{"compound": "HfTiS4", "space_group": "P21", "system": "(100) surface, 11.6 Å film", "method": "SevenNet-l3i5 (machine-learned potential)", "γ_surf [J/m²]": 0.38}
{"compound": "L10 CoPt", "method": "DFT-LDA", "DOS within ~0.4 eV of EF [states/eV per atom]": 1.312, "DOS spin polarization near EF [%]": -48.13, "largest on-site spin moment [μB]": 1.777, "expt.": "ordered moment = 1.7 μB (for Co, on a powder)"}
{"compound": "tetragonal TiVC", "space_group": "I4_1md", "method": "r2SCAN meta-GGA", "ΔHf [eV/atom]": -0.63}
{"compound": "tetragonal Ba2SrFeO6 (100)", "space_group": "I4/m", "system": "11.8 Å slab", "method": "DFT (PBEsol)", "mean nearest-neighbour (NN) spacing [Å]": 2.051, "geometric slab thickness excluding atomic radii [Å]": 10.93, "shortest interatomic contact [Å]": 1.750}
{"compound": "BaS3", "space_group": "Aea2", "system": "(100) surface, 10.3 Å film", "method": "HSE06 hybrid DFT", "calculated minimum direct band gap [eV]": 2.178, "expt.": "BaS3 (P-421m): optical gap = 2.6 eV (give or take 0.1, at room temperature, from a Tauc plot of transmittance, on a polycrystalline film)"}
{"compound": "CaCuSn", "space_group": "Pnma", "system": "neutral Sn-on-Ca antisite, 24-atom cell", "method": "DFT (PBEsol)", "DOS within ~0.4 eV of EF [states/eV per atom]": 0.434}
{"compound": "tetragonal Y2Ir4GaGe3", "space_group": "P-4m2", "system": "neutral Ge vacancy (V(Ge)) (4-fold site), 30-atom cell, chemical potentials of the pure elements", "method": "SevenNet-l3i5 (machine-learned potential)", "E_form [eV]": 2.03}
{"compound": "tetragonal In2Ga2BAs5 (100)", "space_group": "I-4m2", "system": "7.9 Å slab", "method": "TASK", "CBM depth below vacuum [eV]": 3.97}
{"compound": "ZnTiF6", "space_group": "P-31c", "method": "HSE06 hybrid DFT", "calculated largest gap near EF [eV]": 6.781, "calculated ε(lowest unoccupied) − ε(highest occupied) [eV]": 6.781}
{"compound": "orthorhombic Zr4PtGa3", "space_group": "Pmm2", "system": "substitutional Pd impurity at the Pt site (Pd(Pt)), on 1 of 4 sublattice sites", "method": "r2SCAN meta-GGA", "lattice parameter a [Å]": 3.869, "length of lattice vector b [Å]": 3.876, "length of lattice vector c [Å]": 10.31, "doped-site bond distance d_avg, averaged over the 9 nearest neighbours [Å]": 2.837, "per-atom volume change ΔV/V0 [%]": -0.018}
{"compound": "trigonal CdZn5S4Te2", "space_group": "P3m1", "system": "substitutional Bi impurity at the Te site (Bi(Te)) (site 1 of 2), on 1 of 8 sublattice sites", "method": "HSE06 hybrid DFT", "remark": "doubtful: a missing or small moment may come from starting with too little spin, or none", "calculated ε(lowest unoccupied) − ε(highest occupied) [eV]": 0.000, "total magnetization of the cell [μB]": 0.000, "largest on-site spin moment [μB]": 0.000}
{"compound": "monoclinic V2OH2F2", "space_group": "C2/c", "method": "HSE06 hybrid DFT", "largest on-site spin moment [μB]": 1.970}
{"compound": "monoclinic Rb3LiAg2BiSb", "space_group": "Pm", "method": "HSE06 hybrid DFT", "remark": "doubtful: the differences between the cells may be largely numerical noise or rounding", "lattice parameter a [Å]": 7.035}
{"compound": "cubic ThIrBi (110)", "space_group": "F-43m", "system": "4.8 Å slab", "method": "DFT (PBEsol)", "calculated minimum direct band gap [eV]": 0.271}
{"compound": "Ba3RuFe2O9", "space_group": "P-3m1", "method": "PBEsol+DMFT", "largest persistent d-electron local moment in the paramagnet [μB]": 4.022, "highest instantaneous on-site magnetic moment of the d electrons [μB]": 4.154}
{"compound": "monoclinic Pb2CdSeTe2 (100)", "space_group": "C2/m", "system": "13.0 Å slab", "method": "r2SCAN meta-GGA", "valence band maximum below the vacuum level [eV]": 4.79}
{"compound": "Mg2Si3O8", "space_group": "C2/m", "system": "(110) surface, 14.2 Å film", "method": "HSE06 hybrid DFT", "γ_surf [J/m²]": 1.34}
{"compound": "monoclinic NaFeGe2O6 (001)", "space_group": "C2/c", "system": "10.5 Å slab", "method": "r2SCAN+rVV10", "remark": "not the ground state", "valence band maximum below the vacuum level [eV]": 6.68}
{"compound": "LaBi3", "system": "(100)-oriented film, t_film ≈ 9 Å, surface ∥ parent {110}_tet, Pb replacing the outermost Bi", "method": "r2SCAN meta-GGA", "remark": "doubtful", "DOS within ~0.2 eV of EF [states/eV per atom]": 0.599}
{"compound": "Ba2Mg2Sb2O", "space_group": "P63/mmc", "system": "neutral Sb vacancy, 42-atom cell, from the pure elements", "method": "WC", "remark": "doubtful: it includes the strain energy of another functional's geometry", "E_form [eV]": 3.64}
{"compound": "trigonal SrSiVBiO8", "space_group": "P3", "method": "HSE06 hybrid DFT", "electron effective mass m* [m_e]": 0.76}
{"compound": "hexagonal Ca9Te2SeC9", "space_group": "P-62m", "method": "HSE06 hybrid DFT", "remark": "doubtful: it includes the strain energy of another functional's geometry", "excess enthalpy over a mechanical mixture of P-6m2 Ca3SeC3 and P-6m2 Ca3TeC3 [meV/atom]": 2.586}
{"compound": "hexagonal SrCd6Ag4", "space_group": "P-6m2", "method": "PET-OMat-S (machine-learned potential)", "stiffness matrix element C44 [GPa]": 9.25, "max. Γ phonon freq. (computed cell) [cm⁻¹]": 137.8, "Poisson's ratio νH in the Hill approximation": 0.442, "longitudinal sound speed in the polycrystalline material [km/s]": 2.799, "polycrystalline transverse sound velocity [km/s]": 0.905, "elastic-constant Debye temperature TD [K]": 107.4}
{"compound": "NaRhS2", "space_group": "P-3m1", "system": "(11-20) surface, 10.8 Å film", "method": "r2SCAN meta-GGA", "γ_surf [J/m²]": 1.11}
{"compound": "L21 FeCo2Ge", "system": "substitutional Al impurity at the Co site (Al(Co)), on 1 of 16 sublattice sites", "method": "r2SCAN+rVV10", "DOS within ~0.4 eV of EF [states/eV per atom]": 0.409, "DOS spin polarization near EF [%]": -30.96, "total magnetization of the cell [μB]": 47.56, "largest on-site spin moment [μB]": 3.184}
{"compound": "monoclinic Fe2Pt5Pd5", "space_group": "C2/m", "method": "r2SCAN meta-GGA", "DOS within ~0.4 eV of EF [states/eV per atom]": 0.784, "DOS spin polarization near EF [%]": -17.64, "largest on-site spin moment [μB]": 3.556}
{"compound": "tetragonal YCo2Si2", "space_group": "I4/mmm", "system": "neutral Y vacancy (V(Y)), 25-atom cell, chemical potentials of the pure elements", "method": "PET-OMat-S (machine-learned potential)", "E_form [eV]": 4.10}
{"compound": "monoclinic Y3Sc3In2N8", "space_group": "Pm", "system": "substitutional Ge impurity at the In site (Ge(In)) (site 1 of 2), on 1 of 4 sublattice sites", "method": "r2SCAN meta-GGA", "lattice parameter a [Å]": 6.648, "length of lattice vector b [Å]": 3.320, "length of lattice vector c [Å]": 9.974, "doped-site bond distance d_avg, averaged over the 6 nearest neighbours [Å]": 2.437, "per-atom volume change ΔV/V0 [%]": 0.289}
{"compound": "orthorhombic TiTa2Mo", "space_group": "Immm", "system": "substitutional W impurity at the Ta site (W(Ta)), on 1 of 18 sublattice sites", "method": "r2SCAN meta-GGA", "lattice parameter a [Å]": 3.244, "length of lattice vector b [Å]": 4.604, "length of lattice vector c [Å]": 9.121, "doped-site bond distance d_avg, averaged over the 14 nearest neighbours [Å]": 2.980, "per-atom volume change ΔV/V0 [%]": -0.461}
{"compound": "trigonal AgGaS2", "space_group": "P3m1", "method": "DFT (PBEsol)", "compression modulus [GPa]": 88, "expt.": "AgGaS2 (I-42d): bulk modulus = 60 GPa (give or take 8, by high-pressure x-ray diffraction)"}
{"compound": "orthorhombic Ta2Si", "space_group": "Pnma", "system": "neutral Si-on-Ta antisite defect (Si(Ta)) (9-fold site), 24-atom supercell", "method": "DFT (PBEsol)", "DOS within ~0.4 eV of EF [states/eV per atom]": 0.372}
{"compound": "tetragonal Sc8SnSb5", "space_group": "I-4", "system": "substitutional As impurity at the Sb site (As(Sb)) (site 1 of 2), on 1 of 10 sublattice sites", "method": "r2SCAN meta-GGA", "substitution energy [eV]": -0.61}